First-principles data

Calculations on Zr₂CaBaO₆ (space group Imm2, #44) with DFT (r2SCAN) yield an average volume per atom of 14.0 Å3/atom.
Calculations on Ca4Hf3O10 (space group Cmce) with r2SCANh yield an average volume per atom of 14.8 Å3/atom.
As measured, Mn2CuO4 (Fd-3m) has a volume of 10.25 Å³/atom (diffraction). With DFT (r2SCAN), we obtain for tetragonal spinel Mn₂CuO₄ an average volume per atom of 10.2 Å3/atom.
With DFT (r2SCAN), we obtain for Nb3GaC (space group Cmcm) an average volume per atom of 14.9 Å3/atom.
Calculations on Bi3AsTe3 (space group P21/m) with r2SCAN+rVV10 yield an average volume per atom of 33.4 Å3/atom.
With DFT (r2SCAN), we obtain for TiNiTeO₆ (space group P4₂nm, #102) an average volume per atom of 10.7 Å3/atom.
Calculations on PbB2Se4 (space group I422) with HSE06+D3 yield an average volume per atom of 21.0 Å3/atom.
With r2SCAN+rVV10, we obtain for MgGa2GeN4 (space group Pmn21) an average volume per atom of 11.5 Å3/atom.
With r2SCAN+rVV10, we obtain for MgBa₄Si₂N₆ (space group Fddd, #70) an average volume per atom of 17.4 Å3/atom.
Calculations on MoLi₃O₄ (space group P1̄, #2) with DFT (r2SCAN) yield an average volume per atom of 9.0 Å3/atom.
Calculations on CdMg₂Se₃ (space group Cc, #9) with DFT (r2SCAN) yield an average volume per atom of 27.1 Å3/atom.
In the lab, Li3PO4 (Pmn21) shows a volume of 9.72 Å³/atom (diffraction). With DFT (r2SCAN), we obtain for beta-Li₃PO₄ an average volume per atom of 9.6 Å3/atom.
Calculations on Hf₆C₅O (space group C2/m, #12) with DFT (r2SCAN) yield an average volume per atom of 12.4 Å3/atom.
Experiment gives MgMoO4 (C2/m) a volume of 13.23 Å³/atom (293 K, diffraction). Calculations on wolframite-type MgMoO4 (space group P2/c) with DFT (r2SCAN) yield an average volume per atom of 10.9 Å3/atom.
Calculations on RuK₂O₄ (space group Pnma, #62) with DFT (r2SCAN) yield an average volume per atom of 17.9 Å3/atom.
Calculations on GaPt₅Mn₂ (space group Pbam, #55) with DFT (r2SCAN) yield an average volume per atom of 14.8 Å3/atom.
In the lab, WBi2O6 (Pca21) shows a volume of 13.55 Å³/atom (diffraction). Calculations on WBi₂O₆ (space group Aea2, #41) with r2SCAN+U yield an average volume per atom of 13.9 Å3/atom.
In the lab, Mg2PN3 (Cmc21) shows a volume of 10.87 Å³/atom (diffraction). With r2SCANh, we obtain for Mg₂PN₃ (space group Cmc2₁, #36) an average volume per atom of 10.7 Å3/atom.
With DFT (r2SCAN), we obtain for FeS2Cl5 (space group P1) an average volume per atom of 33.2 Å3/atom.
Measurements on HfGeO4 (I41/a) find a volume of 10.34 Å³/atom (diffraction). Calculations on scheelite-type HfGeO₄ with r2SCAN+rVV10 yield an average volume per atom of 10.3 Å3/atom.
With DFT (r2SCAN), we obtain for ordered ZnSe₀.₇₅S₀.₂₅ (space group I4̄2m, #121) an average volume per atom of 21.9 Å3/atom.
With DFT (r2SCAN), we obtain for Al₄FeTb (space group Pmma, #51) an average volume per atom of 17.1 Å3/atom.
With DFT (r2SCAN), we obtain for TaIn₅Sc₃O₁₄ (space group P321, #150) an average volume per atom of 13.1 Å3/atom.
With r2SCAN+rVV10, we obtain for Sn₃Se₄ (space group C2/m, #12) an average volume per atom of 27.1 Å3/atom.